{"formula": "Ba3 Cl2 I1 P3 Sr3", "sg": "Cm", "case": "-3.6% equibiaxial strain in (001), other strain components zero", "xc": "HSE06", "theoretical smallest valence-to-conduction band gap at the same k-point [eV]": 1.946, "strain energy per atom [meV per atom]": 22.90, "average in-plane normal stress (+ tensile, − compressive) [GPa]": -3.154}
{"formula": "Pb3HfTi2O9 (lead hafnium titanium oxide)", "sg": "P4mm", "xc": "HSE06", "theoretical smallest valence-to-conduction band gap at the same k-point [eV]": 3.947}
{"formula": "Al2 Ba1 Ga2 O8 Sr1", "sg": "P-3", "case": "+1% equibiaxial strain in (0001), other strain components zero", "xc": "DD-RSH-CAM", "theoretical smallest valence-to-conduction band gap at the same k-point [eV]": 7.381}
{"formula": "RbLiZnTe2", "sg": "P3m1", "xc": "CAM-B3LYP", "theoretical smallest valence-to-conduction band gap at the same k-point [eV]": 4.069}
{"formula": "Sc3In3GaN7 (scandium indium gallium nitride)", "sg": "R3m", "xc": "PBEsol", "theoretical smallest valence-to-conduction band gap at the same k-point [eV]": 0.888}
{"formula": "K1 O1 Rb5 S1 Te1", "sg": "P4mm", "xc": "GW (G₀W₀@HSE06)", "theoretical smallest valence-to-conduction band gap at the same k-point [eV]": 2.200}
{"formula": "chalcopyrite AgAlS2", "case": "+2.4% equibiaxial strain in (001), other strain components zero", "experimental value": "unstrained AgAlS2 (I-42d): band gap 3.13 eV (single crystal, room-temperature gap)", "xc": "DD-PBE0", "theoretical smallest valence-to-conduction band gap at the same k-point [eV]": 3.121}
{"formula": "As5 Ga6 Sb1", "sg": "P-4m2", "case": "at the lattice parameters of Al6As5Sb", "xc": "HSE06", "theoretical smallest valence-to-conduction band gap at the same k-point [eV]": 0.956}
{"formula": "MnAlSi (manganese aluminum silicide)", "sg": "I4mm", "xc": "LDA (VWN)", "theoretical smallest valence-to-conduction band gap at the same k-point [eV]": 0.722}
{"formula": "KNa2MgH5 (potassium sodium magnesium hydride)", "sg": "Immm", "xc": "PBE0-1/3", "theoretical smallest valence-to-conduction band gap at the same k-point [eV]": 5.793}
{"formula": "ordered Cd0.6Hg0.4Se", "sg": "R3m", "xc": "evGW0@r2SCAN", "theoretical smallest valence-to-conduction band gap at the same k-point [eV]": 0.523}
{"formula": "CuCd2GaSe4 (copper cadmium gallium selenide)", "sg": "I-4", "case": "biaxially strained by -3.6% in the (110) plane", "xc": "DD-r2SCANH", "theoretical smallest valence-to-conduction band gap at the same k-point [eV]": 1.224}
{"formula": "Sc3In2Al2N7 (scandium indium aluminum nitride)", "sg": "R-3m", "case": "+2% equibiaxial strain in (0001), other strain components zero", "xc": "PBE0", "theoretical smallest valence-to-conduction band gap at the same k-point [eV]": 3.125, "strain energy per atom [meV per atom]": 14.58, "average in-plane normal stress (+ tensile, − compressive) [GPa]": 10.42}
{"formula": "MgCd2S3 (magnesium cadmium sulfide)", "sg": "I-4m2", "case": "uniaxially strained by +0.5% along [001]", "xc": "DD-r2SCANH", "theoretical smallest valence-to-conduction band gap at the same k-point [eV]": 3.291}
{"formula": "NbRuAs (niobium ruthenium arsenide)", "sg": "F-43m", "xc": "r2SCANh", "theoretical smallest valence-to-conduction band gap at the same k-point [eV]": 2.544}
{"formula": "ordered Sr0.5Ca0.5F2", "sg": "I41/amd", "xc": "HSE06", "theoretical smallest valence-to-conduction band gap at the same k-point [eV]": 9.095}
{"formula": "MgGeP2", "sg": "I-42d", "case": "-2% biaxial strain in the (100) plane", "experimental value": "unstrained MgGeP2 (sphalerite, F-43m): band gap 2.0 eV", "xc": "HISS+SOC", "theoretical smallest valence-to-conduction band gap at the same k-point [eV]": 2.198, "strain energy per atom [meV per atom]": 6.476, "average in-plane normal stress (+ tensile, − compressive) [GPa]": -2.436}
{"formula": "KTlCu4Nb2S8", "sg": "Pm", "case": "-2% biaxial strain in the (100) plane", "xc": "r2SCAN", "theoretical smallest valence-to-conduction band gap at the same k-point [eV]": 1.783}
{"formula": "AgHg2InS4 (silver mercury indium sulfide)", "sg": "I-42m", "xc": "HSE06", "theoretical smallest valence-to-conduction band gap at the same k-point [eV]": 0.901, "harmonic average of the effective mass of holes over crystal directions [m₀]": 0.270}
{"formula": "PtS2 (platinum sulfide)", "sg": "R-3m", "case": "biaxially strained by -2.4% in the (0001) plane", "xc": "evGW0@r2SCAN", "theoretical smallest valence-to-conduction band gap at the same k-point [eV]": 1.793}
{"formula": "ordered Si0.5Ge0.25Sn0.25", "sg": "P-4m2", "xc": "HSE06", "theoretical smallest valence-to-conduction band gap at the same k-point [eV]": 0.875}
{"formula": "Cu3PS4", "sg": "Pmn21", "case": "-1.5% biaxial strain in the (010) plane", "xc": "B3PW91", "theoretical smallest valence-to-conduction band gap at the same k-point [eV]": 2.771}
{"formula": "In3AsS2Se4", "sg": "Cm", "xc": "HSEsol", "theoretical smallest valence-to-conduction band gap at the same k-point [eV]": 1.137}
{"formula": "HfPt3S8", "sg": "P-3m1", "xc": "GLLB-SC", "theoretical smallest valence-to-conduction band gap at the same k-point [eV]": 1.445}